Computed values

Pb2LaNbO6 (C2/m, No. 12)
functional: DFT-PBE
mean distance d_avg of the 5 nearest atoms from the Pb site: 2.603 Å

MgAl (R-3m, No. 166)
functional: PET-OMat-S (machine-learned potential)
mean atomic volume: 19.4 Å³ per atom

Fe2Pt3Ni3 (P4mm, No. 99)
functional: EAM (force field)
G_VRH: 53.32 GPa
aggregate Young's modulus Y (VRH): 146.1 GPa
elastic tensor component C11: 264.6 GPa
elastic tensor component C12: 155.0 GPa
elastic tensor component C13: 174.8 GPa
elastic tensor component C33: 184.5 GPa

boron nitride (P-6m2, No. 187), +1.5% isotropic strain within the (0001) plane
functional: vdW-DF
mean atomic volume: 9.8 Å³ per atom
observed: unstrained BN (F-43m): volume 5.91 Å³/atom (diffraction)

GePb2C2 (R3m, No. 160)
functional: vdW-DF
mean atomic volume: 20.8 Å³ per atom

beta-disodium disulfide, 4 GPa
functional: DFT-PBE
lowest optical-branch frequency at the BZ center (negative for an imaginary mode): 86.22 1/cm
direction-averaged optical dielectric constant: 4.402
n_avg (long-wavelength limit, mean over directions): 2.098

Ga2AlP2Sb (Imm2, No. 44), -2.25% isotropic strain within the (001) plane
functional: DFT-PBEsol
remark: doubtful
me*: 0.34 mₑ

CdCu2O3 (P3m1), -1.6% biaxial strain in the (0001) plane
functional: DFT-PBEsol
mean atomic volume: 12.4 Å³ per atom

HfZrCr3N5 (Imm2, No. 44)
functional: DFT-PBE
total magnetic moment per atom: 0.78 μ_B/atom

ordered Al0.75Ga0.25As (P-43m, No. 215)
functional: DFT-PBEsol
mean atomic volume: 22.9 Å³ per atom

ordered Mg0.25Zn0.75S (Cm, No. 8)
functional: HSEsol
calculated minimum direct energy gap: 3.509 eV
observed: Mg0.25Zn0.75S (alloy, P63mc): band gap 3.95 eV (film, 300 K, optical transmission)

cubic caesium lead bromide, uniaxial strain ε = -1% along [110]
functional: GW (G0W0@PBE)
calculated VBM–CBM gap: 2.38 eV